First-principles data

Calculations on SnSi13 [R3] with rVV10 yield a computed widest gap near the Fermi level of 0.649 eV and a computed gap between filled and empty levels of 0.649 eV.
Calculations on the (100) Na4ZrCO6 surface [C2] (14.0 Å thick layer) with PBE0@PBE yield a computed band gap of 5.11 eV.
With PBE0@PBE, we obtain for a free-standing 2D crystal of ordered Cd0.5Zn0.5ClBr [Cm] (2 monolayers) a computed band gap of 5.31 eV.
With PBE, we obtain for face-centered cubic platinum a lattice constant a of 3.968 Å, a density of 20.75 g/cm³, a mean distance to the nearest neighbour of 2.805 Å and a shortest distance between two atoms of 2.805 Å. Measurements on it find a = 3.923 Å (cubic, 300 K) and a density of 21.45 g/cm³ (native platinum).
Calculations on the (11-20) chromium nitride surface [P-6m2] (8.0 Å thick layer) with r2SCAN+rVV10 yield a net magnetic moment of 0.49 μB/atom.
With PBE+D3(BJ), we obtain for a sheet of 3R-MoSSe [R3m] (4 layers) a mean distance to the nearest neighbour of 2.445 Å, a height between the outermost atoms of 21.74 Å and a mean spacing of the layers of 6.167 Å.
Calculations on rock-salt magnesium oxide with PBE yield a computed band gap of 4.46 eV. In experiments on it, the band gap is 7.8 eV.
With HSE06, we obtain for a F substitutional on O (F_O) (site 1 of 2) in LiMnNbO4 [P4_322] (1 out of 16) a computed widest gap near the Fermi level of 2.188 eV, a computed gap between filled and empty levels of 1.052 eV, a net spin moment of the cell of 19 μB and a largest spin moment on one atom of 4.545 μB.
Calculations on an As substitutional on Si (As_Si) (5-fold site) in CaIrSi3 [I4mm] (1 out of 15) with optB88-vdW yield a density of states within about 0.4 eV of the Fermi level of 0.346 states/eV per atom.
With r²SCAN, we obtain for a Br substitutional on Cl (Br_Cl) in HCdOCl [P6_3mc] (1 out of 8) a substitution energy of 0.39 eV.
With HSE06, we obtain for the (111) surface of C [Fd-3m] (16.4 Å film, hydrogen-capped) an ionization energy of 4.08 eV.
Calculations on the (100) TiIrO4 surface [Cmmm] (9.6 Å thick layer) with PBE yield a surface energy of 1.30 J/m2.